At the MACE-MPA-0+D3(BJ) (machine-learned potential) level, InAlO<sub>3</sub> (space group Cm, #8) shows a volume of 11 Å³ per atom.

At the GGA-PBE level, ScInAlN<sub>3</sub> (space group Imm2, #44) shows a volume of 11 Å³ per atom.

According to r2SCAN meta-GGA, ordered Hf<sub>0.5</sub>Zr<sub>0.5</sub>Al<sub>3</sub> (space group Cmcm, #63) has a volume of 17 Å³ per atom.

At the rigid-ion Morse (force field) level, ScZnAlO4 (space group R3m) shows a volume of 11 Å³ per atom.

At the Stillinger-Weber (force field) level, ordered Zn<sub>0.75</sub>Cd<sub>0.25</sub>Se<sub>0.5</sub>S<sub>0.25</sub>Te<sub>0.25</sub> (space group Pmm2, #25) shows a volume of 25 Å³ per atom.

According to MACE-MPA-0 (machine-learned potential), Rb<sub>3</sub>Ge<sub>3</sub>Br<sub>2</sub>ClI<sub>6</sub> (space group Cm, #8) has a volume of 43 Å³ per atom.

At the RPBE level, SnWO<sub>5</sub> (space group Pmc2<sub>1</sub>, #26) shows a volume of 14 Å³ per atom.

According to MACE-MPA-0 (machine-learned potential), LaLuO<sub>3</sub> (space group P3m1, #156) has a volume of 15 Å³ per atom.

According to GGA-PBEsol, CsZnF<sub>3</sub> (space group Pm-3m, #221) has a volume of 15 Å³ per atom.

At the GGA-PBEsol level, ferroelectric LiTaO<sub>3</sub> shows a volume of 11 Å³ per atom. In experiments on LiTaO3 (R3c), the volume is 10.56 Å³/atom (diffraction).

At the r2SCAN meta-GGA level, zinc-blende CdTe (space group F-43m) shows a volume of 35 Å³ per atom. In experiments on it, the volume is 34.01 Å³/atom (diffraction).

According to GGA-PBEsol, In2AlGaO6 (space group R3) has a volume of 11 Å³ per atom.